revTPSS run on MnSO4 in Cmcm finished: theoretical band gap Eg = 2.0 eV
PBE+D3 run on beta-SrSi2 in I41/amd finished: theoretical band gap Eg = 0.0 eV; vs experiment: SrSi2 (P4332): band gap 0.04 eV (polycrystal, electrical transport)
r2SCAN meta-GGA run on (0001) trigonal Co-Ni compound CoNi2 surface in P-3m1, 18.0 Å thick film finished: theoretical band gap Eg = 0.0 eV
DFT (PBE) run on ScInAl2O6 in Imm2 finished: theoretical band gap Eg = 2.3 eV
WC run on Cu2InAl3 in Fmm2, (110) surface, 4.3 Å film finished: theoretical band gap Eg = 0.0 eV
HSE06@PBE run on (0001) corundum-type Lu2S3 surface, 6.0 Å thick film finished: theoretical band gap Eg = 3.0 eV; vs experiment: bulk Lu2S3 (R-3c): band gap 3.44 eV (295 K, optical absorption edge)
DFT (PBE) run on (11-20) trigonal ordered Sc0.5Al0.5N surface in P3m1, 10.0 Å thick film finished: theoretical band gap Eg = 2.2 eV
PBE+D3(BJ) run on rhombohedral Sn2GeSe6 in R-3, two-dimensional crystal, 2 ML finished: theoretical band gap Eg = 0.4 eV
PBE+D3(BJ) run on orthorhombic ordered SnS1.5Se0.5 in Pmn21, two-dimensional crystal, 1-layer-thick film finished: theoretical band gap Eg = 1.1 eV
HSE06@PBE run on (11-20) rhombohedral NaNbO3 surface in R3c, 10.8 Å thick film finished: theoretical band gap Eg = 4.5 eV; vs experiment: bulk NaNbO3 (Pbcm): band gap 3.4 eV (photoconductivity)
DFT (PBEsol) run on (001) monoclinic Ta3Ge5Si surface in C2, 20.1 Å thick film finished: theoretical band gap Eg = 0.0 eV
DFT (PBEsol) run on orthorhombic iridium germanide (IrGe) in Pnma, (001) surface plane, 6.3 Å thick film finished: theoretical band gap Eg = 0.0 eV; vs experiment: bulk IrGe (Pnma): band gap 0 eV (a metal, no gap)
DFT-LDA run on 2H-WSSe, two-dimensional crystal, 3 ML finished: theoretical band gap Eg = 0.5 eV; vs experiment: WSSe (P3m1): optical gap 1.89 eV (film, 1 layer, 4 K, reflectance contrast and photoluminescence)
HSE06 hybrid DFT run on beta-NaS in P63/mmc, (11-20) surface, 4.5 Å film finished: theoretical band gap Eg = 2.9 eV
HSEsol run on hexagonal diamond Si in P63/mmc finished: theoretical band gap Eg = 0.9 eV; vs experiment: optical gap 1.2 eV (4H, single crystal)
rSCAN run on rhombohedral ordered Na0.5Li0.5TaO3 in R3 finished: theoretical band gap Eg = 3.8 eV
DFT (PBE) run on monoclinic AlNbO4 in C2/m finished: theoretical band gap Eg = 3.6 eV
PBEsol+D3(BJ) run on trigonal Mg6S3Te2Se in P31m finished: theoretical band gap Eg = 1.8 eV
AM05 run on La3ScO6 in R3 finished: theoretical band gap Eg = 4.0 eV
HSE06@PBE run on (110) B1 SrSe surface, 11.0 Å thick film finished: theoretical band gap Eg = 2.6 eV; vs experiment: bulk SrSe (NaCl type, Fm-3m): optical gap 3.73 eV (300 K, absorption edge)
HSE06 hybrid DFT run on rhombohedral GeS in R3m (remark: doubtful: the step to a band edge, which was taken from another method's bands, may not hold here) finished: theoretical band gap Eg = 0.2 eV; vs experiment: GeS (phase not stated): band gap 1.65 eV (direct)
PBE+D3 run on beta-quartz GeO2 finished: theoretical band gap Eg = 2.9 eV; vs experiment: GeO2 (rutile, P42/mnm): band gap 4.68 eV (10 K, optical absorption)
WC run on (0001) hcp Ru surface, 10.7 Å thick film finished: theoretical band gap Eg = 0.0 eV; vs experiment: bulk Ru (hexagonal, P63/mmc): band gap 0 eV (a metal, no gap)
HSE06 hybrid DFT run on orthorhombic ordered Hf0.25Zr0.25Ti0.5O2 in Amm2 finished: theoretical band gap Eg = 3.9 eV
r2SCAN+D3(BJ) run on TeSe in P2 finished: theoretical band gap Eg = 0.3 eV; vs experiment: Se0.5Te0.5 (alloy, P3121): optical gap 0.75 eV (approximate, nominal composition, optical absorption)
PBE0@PBE run on (110) rock-salt BaS surface in Fm-3m, 13.7 Å thick film finished: theoretical band gap Eg = 3.5 eV; vs experiment: bulk BaS (Fm-3m): band gap 3.78 eV
HSE06 hybrid DFT run on trigonal Ge2Sc2Se5 in P-3m1 finished: theoretical band gap Eg = 1.2 eV
DFT (PBE) run on (110) cubic Li-Pd-Ga compound Li2PdGa surface in F-43m, 6.4 Å thick film finished: theoretical band gap Eg = 0.0 eV
HSE06@PBE run on InGaAlN3 in P3m1, (11-20) surface, 6.5 Å film finished: theoretical band gap Eg = 2.2 eV
RPBE run on (001) monoclinic ordered Ge0.5Si0.5O2 surface in P21, 21.1 Å thick film finished: theoretical band gap Eg = 2.8 eV
DFT (PBEsol) run on Pb2Si4C3Ge3 in Cm finished: theoretical band gap Eg = 0.0 eV
rev-vdW-DF2 run on ZrPt2Se3Te3 in Cm, sheet, 2 layers (remark: doubtful: the gap is so narrow that the bands may be crossed or inverted) finished: theoretical band gap Eg = 0.0 eV